AuLiTe4 [P2/c]; GGA-PBEsol; formation energy -0.26 eV per atom
monoclinic AlGaInN3 [Cc, No. 9]; GGA-PBEsol; hole effective mass (harmonic mean over directions) 0.430 m_0
NaScNi4Si2 [P-6m2]; PET-OMat-S (machine-learned potential) (remark: without LO-TO splitting); maximum zone-center phonon frequency (no LO-TO splitting) 375 cm⁻¹
cubic NbTaC2 [Fd-3m, No. 227]; GGA-PBEsol (remark: doubtful: it includes the strain energy of another functional's geometry); formation energy -0.67 eV per atom
Li2Cu2NCl [Immm], +1.5% biaxial strain in the (010) plane, other dimensions held; GGA-PBE (remark: doubtful); hole effective mass (harmonic mean over directions) 1.410 m_0
orthorhombic NiPtGe [Amm2, No. 38]; MACE-MPA-0 (machine-learned potential); lowest ω_opt(Γ) (< 0 if imaginary) 57.31 cm⁻¹
cubic Sn3SiC4 [P-43m, No. 215], biaxially strained by +0.5% in the (001) plane; GGA-PBEsol; mass per unit volume 6.228 g cm⁻³; mean NN distance 2.022 Å; distance from carbon to the closest atom in its first coordination shell 1.932 Å; maximum first-shell bond length around carbon 2.173 Å; ε_zz (z normal to the (001) plane) -0.450 %
AuScSTe [R3m]; GGA-PBE; volume 27.8 A^3/atom
monoclinic Al2InN3 [Cc, No. 9], biaxially strained by -0.75% in the (010) plane; PBE0@PBE; calculated E_g (direct) 3.920 eV
ZrTa4W3C8 [R3m]; PET-MAD-S 1.6 (machine-learned potential); elastic stiffness coefficient c44 192.2 GPa; Poisson's ratio ν_H in the Hill approximation 0.276; longitudinal wave velocity of the polycrystalline aggregate 5.848 km/s; transverse acoustic velocity v_T in polycrystalline form 3.255 km/s; Debye temperature (elastic) 484.5 K
orthorhombic Sn2GeSi [Pmm2, No. 25], biaxially strained by -0.5% in the (001) plane; r²SCAN+D3(BJ); mean density of states in a window of roughly ±0.2 eV centred on E_F 0.032 states/eV per atom; energy relative to the unstrained structure 0.456 meV atom⁻¹; direction-averaged in-plane stress σ_ip (positive for tension) -0.522 GPa
hexagonal CoSi (cobalt monosilicide) [P63/mmc, No. 194]; GGA-PBE; formation energy 0.11 eV per atom [lab value: CoSi (cubic, P213): formation enthalpy = -100.5 kJ/mol]
trigonal Mg2GeO4 (magnesium orthogermanate) [P-3m1, No. 164], +1.6% axial strain in the [11-20] direction; r²SCAN; calculated E_g (direct) 4.208 eV [lab value: Mg2GeO4 (spinel, Fd-3m): optical gap = 5.1 eV (film, spectroscopic ellipsometry)]
monoclinic CrFe2Pb3O8 [P21, No. 4]; PBE+U; net magnetic moment μ 0.86 μB per atom
cubic Fe (iron) [Im-3m, No. 229]; GGA-PBE; net magnetic moment μ 2.08 μB per atom [lab value: saturation moment per atom = 2.22 μB (bulk)]
monoclinic HfSi5Ge6 [C2, No. 5]; GGA-PBEsol (remark: without LO-TO splitting); maximum zone-center phonon frequency (no LO-TO splitting) 387 cm⁻¹
monoclinic Ga3InN4 [Pm, No. 6]; SevenNet-0 (machine-learned potential); volume 12.7 A^3/atom
Mn2AsPS6, sheet; SCAN; maximum local spin moment 4.026 μB
rhombohedral ZnHgO2 [R3m, No. 160]; LDA; volume 13.7 A^3/atom
cinnabar-type mercury telluride, biaxially strained by +1% in the (0001) plane; GGA-PBE; ε_zz (z normal to the (0001) plane) -0.399 %
tetragonal Ir2MoTa [P4/mmm, No. 123]; GGA-PBEsol (remark: without LO-TO splitting); maximum zone-center phonon frequency (no LO-TO splitting) 233 cm⁻¹
HfTiN2 [P-6m2], +1% uniaxial strain along [1-100]; GGA-PBEsol; volume 10.4 A^3/atom
Li3BiO4 [Pmn21]; RPBE; lowest ω_opt(Γ) (< 0 if imaginary) 65.38 cm⁻¹
monoclinic FePS3 (iron phosphorus trisulfide) [C2/m, No. 12], biaxially strained by +2.4% in the (001) plane; optB88-vdW (remark: not the ground state); net magnetic moment μ 0.00 μB per atom
2H-silicon carbide, +1.5% (0001) biaxial strain, out-of-plane dimension fixed; GFN1-xTB (tight binding); energy relative to the unstrained structure 7.960 meV atom⁻¹; direction-averaged in-plane stress σ_ip (positive for tension) 7.280 GPa
FeSn2 [Fmmm], -2% uniaxial strain along [001]; GGA-PBE; net magnetic moment μ 0.00 μB per atom
monoclinic CdPTe3 [C2/m, No. 12]; r²SCAN+D3(BJ) (remark: doubtful: it includes the strain energy of another functional's geometry); formation energy -0.12 eV per atom
Sn4Se3Te [R-3m]; PET-MAD-S 1.6 (machine-learned potential); volume 28.7 A^3/atom
triclinic Li4GeO4 (lithium orthogermanate) [P-1, No. 2]; rigid-ion Morse (force field) (remark: without LO-TO splitting); maximum zone-center phonon frequency (no LO-TO splitting) 886 cm⁻¹ [lab value: Li4GeO4 (Cmcm): highest zone-centre phonon = 762.1 cm⁻¹ (powder, Raman at room temperature)]
NiAu [C2/m], -3% biaxial strain in the (100) plane; SevenNet-l3i5 (machine-learned potential); energy relative to the unstrained structure 23.25 meV atom⁻¹; direction-averaged in-plane stress σ_ip (positive for tension) -8.951 GPa
rhombohedral Al2NAs [R3m, No. 160]; GGA-PBE; mean density of states in a window of roughly ±0.2 eV centred on E_F 0.163 states/eV per atom; ⟨v_F⟩ 4.499 10⁵ m/s
Ca3V2O8 [C2/m]; PBE+U; net magnetic moment μ 0.00 μB per atom